Calculated properties

[GGA-PBE] trigonal GaSrGeH (P3m1): atomic volume = 19.6 Å³ per atom
[r²SCAN] trigonal SnTl₂F₆ (P3̄m1): atomic volume = 16.9 Å³ per atom
[r²SCAN] gamma-Rh₂SrAs₂: atomic volume = 19.9 Å³ per atom
[r²SCAN] LaCoSi (P4/nmm): atomic volume = 20.2 Å³ per atom
[r²SCAN] Ir4CdB3 (Pmmm): atomic volume = 12.1 Å³ per atom
[r2SCAN+U] rhombohedral VMnTl₂I₆ (R3̄): atomic volume = 37.0 Å³ per atom
[r²SCAN] rhombohedral MoSe₂S₂ (R3̄): atomic volume = 24.3 Å³ per atom
[rev-vdW-DF2] tetragonal BiLiOI₂ (P4/nmm): atomic volume = 25.5 Å³ per atom
[HSE] monoclinic MnNiTl₂O₆ (P2₁/c): atomic volume = 10.9 Å³ per atom
[r²SCAN] rhombohedral Th₅Ca₃P₄ (R3̄m): atomic volume = 31.5 Å³ per atom
[GGA-PBEsol] orthorhombic Al₂AuMg₃ (Pmma): atomic volume = 18.3 Å³ per atom
[r²SCAN] cubic Tl₁₂PdCe₄ (Im3̄m): atomic volume = 27.1 Å³ per atom
[GGA-PBEsol] L12 AlCu₃: atomic volume = 12.0 Å³ per atom
[r²SCAN] tetragonal V₂URaN₆ (P4/mmm): atomic volume = 14.0 Å³ per atom
[r2SCAN+rVV10] orthorhombic NbAgK₂O₄ (Amm2): atomic volume = 15.9 Å³ per atom
[r2SCAN+rVV10] monoclinic CdMnCaP₂ (P2₁/m): atomic volume = 20.7 Å³ per atom
[r²SCAN] tetragonal Nb₃As (I4̄): atomic volume = 17.4 Å³ per atom; vs experiment: Nb3As (P42/n): volume = 17.22 Å³/atom (diffraction)
[r2SCAN+rVV10] Sr2(O2)(OH)2 (C2/m): atomic volume = 12.8 Å³ per atom
[r²SCAN] BaSrTl6 (P4/mmm): atomic volume = 31.6 Å³ per atom
[r2SCAN+D4] rhombohedral NOF₃ (trifluoroamine oxide) (R3m): atomic volume = 14.7 Å³ per atom
[r²SCAN] PKU-5 (Al4B6O15): atomic volume = 9.8 Å³ per atom
[GGA-PBEsol] tetragonal ThYLa₂ (P4/mmm): atomic volume = 32.2 Å³ per atom
[GGA-PBE] triclinic TiAl₂BaSe₆ (P1): atomic volume = 28.2 Å³ per atom
[r²SCAN] orthorhombic CsTaO₅H₄ (Imm2): atomic volume = 11.4 Å³ per atom
[r2SCAN+rVV10] hexagonal PtCa₂Ge₃ (P6/mmm): atomic volume = 21.5 Å³ per atom; vs experiment: volume = 21.75 Å³/atom (diffraction)
[r²SCAN] tetragonal ThW₂O₈ (thorium(IV) tungstate) (I4/m): atomic volume = 19.4 Å³ per atom
[r2SCAN+rVV10] trigonal NbInHg₂F₆ (P3): atomic volume = 17.9 Å³ per atom
[r²SCAN] orthorhombic Cu₂CaH₅ (Cmmm): atomic volume = 8.4 Å³ per atom
[r2SCAN+rVV10] orthorhombic MoVKO₆ (Pnma): atomic volume = 13.9 Å³ per atom
[vdW-DF3-opt2] tetragonal PdRbP (P4/nmm): atomic volume = 30.1 Å³ per atom
[r²SCAN] tetragonal In₄AuLi (I4/mcm): atomic volume = 22.3 Å³ per atom
[r²SCAN] cubic Ag₂O (disilver oxide) (Fm3̄m): atomic volume = 15.5 Å³ per atom; vs experiment: Ag2O (Pn-3m): volume = 17.50 Å³/atom (diffraction)